Formula; Space group; Method; Result; measured
triclinic Ta2MnF12; P-1, no. 2; r²SCAN+U+rVV10; magnetic polarization J 0.29 T; -
rhombohedral Ca2SrP; R-3m, no. 166; r²SCAN+rVV10; "magnetic polarization J 0.063 T; spin polarization at the Fermi level -4 %"; -
orthorhombic TiCrMgS4; Imma, no. 74; r2SCAN; "magnetic polarization J 0.34 T; spin polarization at the Fermi level 100 %"; -
monoclinic Np2YTl3Se6; C2/m, no. 12; r²SCAN+rVV10; magnetic polarization J 0.26 T; -
monoclinic C10H8Br2Cl2CuN2; P21/c, no. 14; r²SCAN+rVV10; magnetic polarization J 0.035 T; -
VCr2Pd9; P4/mmm; r2SCAN; "magnetic polarization J 0.089 T; spin polarization at the Fermi level 25 %"; -
Sr2MnTiO6; Pm-3m; r²SCAN+U; magnetic polarization J 0.15 T; -
CuMg14VO16; Pmmm; r²SCAN+U; "magnetic polarization J 0.11 T; spin polarization at the Fermi level 28 %"; -
rhombohedral V3NaCs2F12; R-3, no. 148; r²SCAN+U; magnetic polarization J 0.24 T; -
KNaPa2S5; I4/mcm; r2SCAN; "magnetic polarization J 0.11 T; spin polarization at the Fermi level 99 %"; -
tetragonal Fe5B2P; I4/mcm, no. 140; r2SCAN; "magnetic polarization J 1.67 T; spin polarization at the Fermi level -50 %"; saturation moment per atom = 1 μB (tetragonal Cr5B3 type, ceramic, 5 K, SQUID magnetometry)
monoclinic CrYCl6; C2, no. 5; r²SCAN+U+rVV10; magnetic polarization J 0.17 T; -
Ni2Rh4GaAl; P4/mmm; r2SCAN; "magnetic polarization J 0.46 T; spin polarization at the Fermi level -82 %"; -
rhombohedral Y5N; R-3m, no. 166; r2SCAN; "magnetic polarization J 0.044 T; spin polarization at the Fermi level -28 %"; -
tetragonal FeLaCN; P4/nmm, no. 129; r2SCAN; "magnetic polarization J 0.44 T; spin polarization at the Fermi level 60 %"; -
trigonal Mn3LiSe2S4; P-3m1, no. 164; r²SCAN+rVV10; "magnetic polarization J 0.65 T; spin polarization at the Fermi level 95 %"; -
cubic Co10MnB3; Fm-3m, no. 225; r2SCAN; "magnetic polarization J 1.46 T; spin polarization at the Fermi level -49 %"; -
cubic NpAg3Cs4Br12; Im-3m, no. 229; r²SCAN+U; "magnetic polarization J 0.050 T; spin polarization at the Fermi level -1 %"; -
monoclinic Au2PdLa6N; P21/c, no. 14; r2SCAN; "magnetic polarization J 0.020 T; spin polarization at the Fermi level -6 %"; -
monoclinic VYOSe2; C2/m, no. 12; r2SCAN; "magnetic polarization J 0.26 T; spin polarization at the Fermi level 49 %"; -
monoclinic NpTlNaCl5; C2/c, no. 15; r²SCAN+rVV10; magnetic polarization J 0.19 T; -
rhombohedral Cu2RhCoSc4; R-3m, no. 166; r2SCAN; "magnetic polarization J 0.037 T; spin polarization at the Fermi level -8 %"; -
orthorhombic VCa2O4; Pbam, no. 55; r²SCAN+U; magnetic polarization J 0.14 T; -
rhombohedral CrRbSe2; R-3m, no. 166; r²SCAN+rVV10; magnetic polarization J 0.36 T; -